Calculated properties

rhombohedral AsBa₂ (R3̄m) was studied in LDA, where its net magnetization equals 0.0 μB per atom.
Within PBEsol, tetragonal PPt₄RhSn (P4/mmm) is found to have a crystal density of 15.96 g cm⁻³ and a D(EF) of 0.14 per eV per atom.
trigonal lanthanum oxyselenide (P3̄m1) (temperature: 300) was studied in PET-OMat, anharmonic (SCPH), on a structure that the potential relaxed and DFT didn't, where its MLIP-based SCPH lowest static phonon frequency of the superlattice at 300 K equals 33 cm-1, its static frequency of the softest cell-doubling mode at 300 K (SCPH, machine-learned potential) equals 56 cm-1, its anharmonicity measure σ^A at 300 K (SCPH, MLIP) equals 0.23, its SCPH phonon free energy at 300 K using a machine learning interatomic potential equals -8.7 meV/atom and its dynamical stabilization temperature (SCPH, machine-learned potential) equals 0.0 K.
Within r2SCAN, tetragonal strontium niobium oxynitride (I4cm) is found to have a calculated Eg of 1.8 eV. Experimentally, SrNbO2N (phase not stated) has a band gap of 1.8 eV.
Within r2SCAN+rVV10, orthorhombic Br₂ILa (Cmcm) is found to have a net magnetization of 0.0 μB per atom.
Within r2SCAN, LiBH3 (C2/m) is found to have a wavenumber of the most intense Raman band in the 1500–3000 cm⁻¹ region of 2335 cm-1, an absolute Raman efficiency of the dominant line in the 1500–3000 cm⁻¹ window of 456.4 10⁻⁹ per cm and steradian, a combined scattering efficiency of all Raman peaks from 1500 to 3000 cm⁻¹ (longitudinal optical phonons omitted) of 690.6 10⁻⁹ per cm and steradian and a fraction of the full spectrum's integrated Raman intensity due to the strongest line from 1500 to 3000 cm⁻¹ of 49 %.
Within r2SCAN, rhombohedral BiCsPb₃Pt₃ (R3̄m) is found to have an E_f of -0.3 eV atom⁻¹.
Within r2SCAN, orthorhombic CaGeHgO₄ (Cmcm) is found to have a net magnetization of 0.0 μB per atom.
Within r2SCAN, rhombohedral ordered Sn₀.₅Ge₀.₅S (R3m) is found to have a net magnetization of 0.0 μB per atom.
anatase-type zirconium dioxide (I4₁/amd) was studied in r2SCAN+rVV10, where its net magnetization equals 0.0 μB per atom.
Within HSE06, hexagonal LaCl3 (P63/m) is found to have a net magnetization of 0.0 μB per atom.
Within r2SCAN, tetragonal Si₂Tc₂Th (I4/mmm) is found to have an energy above the convex hull of competing phases of -1 meV/atom and a D(EF) of 0.91 per eV per atom.
Within r2SCAN, half-Heusler CdLiP (F4̄3m) is found to have a cell volume per atom of 19 Å^3/atom.
Within r2SCAN, tetragonal KMnSe₂ (I4̄m2) is found to have a cell volume per atom of 27 Å^3/atom.
Within HSE06, orthorhombic vanadium(V) oxide (Pnma) is found to have a calculated minimum vertical gap between the valence and conduction bands of 3.73 eV. When V2O5 (Pmmn) is measured, the smallest direct gap is 2.3 eV (powder, diffuse reflectance).
Within r2SCAN, B1 barium monoxide is found to have a maximum eigenvalue of the hole effective-mass tensor of 1.05 mₑ, an energy separation to the next band at the valence band maximum of 0.23 eV, a minimum energy separation to the next conduction band for states near the CBM of 4.11 eV, a minimum energy spacing between the highest and second-highest valence bands near the band edge of 0.14 eV, an abs(Ec↑ − Ec↓) of 0.00 eV and a splitting between the spin-up and spin-down valence band maxima of 0.00 eV.